Calculated properties

Calculations on Kr (Im-3m) (at 1.5 GPa) with PBEsol+D3(BJ) yield a volume of 36.1 Å³ per atom.
With DD-r2SCANH, we obtain for anti-Ruddlesden–Popper Ca4As2O (I4/mmm) a calculated smallest direct gap of 2.481 eV.
Calculations on PdCo₆Sn₄ (#156) with PBEsol yield a volume of 14.7 Å³ per atom.
Calculations on NaLiTa₂S₄ (#164) with PET-OMAD-S (machine-learned potential) yield a bulk modulus of 81 GPa.
Calculations on LiFeHfSnO₆ (#146) (at the lattice parameters of LiFeHfTiO₆) with HSEsol yield a largest spin moment on one atom of 4.225 μB.
With PBEsol, we obtain for InAl₅As₄Bi₂ (#156) (at the lattice parameters of InAl₅As₄Sb₂) a shear modulus (Hill average) of 20.36 GPa, a Young's modulus (Hill average) of 55.11 GPa, an elastic constant C11 of 92.70 GPa, an elastic constant C12 of 50.45 GPa, an elastic constant C13 of 40.98 GPa and an elastic constant C33 of 116.1 GPa.
With HSE12s+SOC, we obtain for Nb₅W₂ (#166) a density of states within about 0.2 eV of the Fermi level of 0.886 states/eV per atom.
Calculations on La3Pd4Cu4 (Immm) (+0.5% uniaxial strain along [100]) with PBEsol yield a volume of 18.8 Å³ per atom.
With rVV10, we obtain for C₆H₁₅N₃O₇ (#4) (pressure: 0.5 GPa) a longest distance from O to its first shell of neighbours of 1.396 Å and a change in volume of -2.439 %.
With DD-PBE0, we obtain for C2H6N10S2 (P-1) (at 6 GPa) a calculated band gap of 3.45 eV.
With LDA, we obtain for TaMo2 (Fd-3m) a density of states within about 0.2 eV of the Fermi level of 1.093 states/eV per atom.
With HSE06, we obtain for YRu3B2 (P6/mmm) (remark: doubtful: it includes the strain energy of another functional's geometry) an energy of formation of -0.59 eV per atom.
Calculations on Ag₂HgSiS₃Te (#8) with HSE06 yield a calculated band gap of 1.14 eV.
With vdW-DF-C09, we obtain for Ca2ZnSn2 (C2/m) a density of states within about 0.2 eV of the Fermi level of 0.291 states/eV per atom.
With DD-RSH-CAM, we obtain for Ta₂SnO₆ (#15) (under biaxial strain of -3% in the (010) plane) a calculated band gap of 3.33 eV.
As measured, Li3PO4 (Pnma) has an optical gap of 8.37 eV (single crystal, 78 K, optical absorption edge at K = 100 cm-1). With HSE06+D3(BJ), we obtain for gamma-lithium phosphate a calculated band gap of 7.89 eV.